| compound | space group | case | lab value | method | remark | highest phonon wavenumber at q = 0 (without LO–TO splitting) [cm^-1] |
|---|---|---|---|---|---|---|
| BN | Fmm2 | -2.4% biaxial strain in the (010) plane | unstrained BN (hexagonal, AA' stacking, P63/mmc): highest zone-centre phonon = 1367 cm⁻¹ (infrared spectroscopy) | optB88-vdW | without LO-TO splitting | 1502 |